First-principles data

AuMn (space group Pm-3m), neutral manganese vacancy defect, 32-atom supercell, Au-rich conditions
functional: GGA-PBEsol
E_f: 0.82 eV

WGeSi, (010) film, thickness ≈ 8 Å, indexed as {001} in the underlying tetragonal cell, C substituted for the outermost Ge
functional: GGA-PBE
DOS near E_F (about ±0.2 eV): 0.681 states/eV per atom

Na6ZnSn2 (space group C2/m)
functional: PBE+D3(BJ)
DOS near E_F (about ±0.2 eV): 0.129 states/eV per atom

Al2B3P5 (space group Cm)
functional: WC
computed band-gap energy: 0.42 eV

L10 NiFe (space group P4/mmm), (110) surface, 7.1 Å film
functional: GGA-PBE
remark: doubtful
spin polarization near the Fermi level: -71.38 %

Mo2As3P (space group Cm)
functional: LAK
remark: doubtful: it includes the strain energy of another functional's geometry
alloy formation enthalpy from the C2/m parent compounds MoP2 and MoAs2: 1.497 meV atom⁻¹

Pt6Li6Zn2SnGe (space group Fmm2)
functional: GGA-PBEsol
formation energy from the elements: -0.42 eV per atom

TiGaSb (space group Fdd2)
functional: GGA-PBE
volume per atom: 18.8 Å³ per atom

rock-salt SnSe, (001) facet, 6.0 Å thick
functional: r²SCAN
mean NN distance: 2.684 Å
height difference between the highest and lowest nuclei in the film: 2.864 Å
minimum nearest-neighbour distance: 2.684 Å

NaCl-type ScSe
functional: PET-OMAD-S (machine-learned potential)
volume per atom: 19.6 Å³ per atom
experiment: volume 20.09 Å³/atom (diffraction)

NbAs (space group I4_1md)
functional: PET-OMAD-S+D3(BJ) (machine-learned potential)
volume per atom: 16.6 Å³ per atom
experiment: volume 17.39 Å³/atom (diffraction)

KNaLi6Pb2O8 (space group P1)
functional: r²SCAN
computed band-gap energy: 2.00 eV